With MS0, we obtain for NaSbSe2 [R-3m, No. 166] (+0.75% (11-20) biaxial strain) an E_strained − E_unstrained of 0.540 meV/atom and a mean in-plane normal stress in the tension-positive convention of 0.614 GPa.
With rVV10, we obtain for antimony sulfide bromide (SbSBr) [C2/m, No. 12] (under 2 GPa pressure) a V/N of 26 Å3/atom. When SbSBr (Pnma) at ambient pressure is measured, the volume is 26.18 Å³/atom (diffraction).
With DFT (LDA), we obtain for Pt2TaSe5Te [Cm, No. 8] a computed electronic band gap of 0.0 eV.
With DFT-HSE06, we obtain for Sn3Co2Mn [Cmmm, No. 65] (+2% (100) biaxial strain) (remark: doubtful: it relaxed to a cell whose proportions differ from the given one's by over 8%) a net magnetization of 1.2 μB per atom.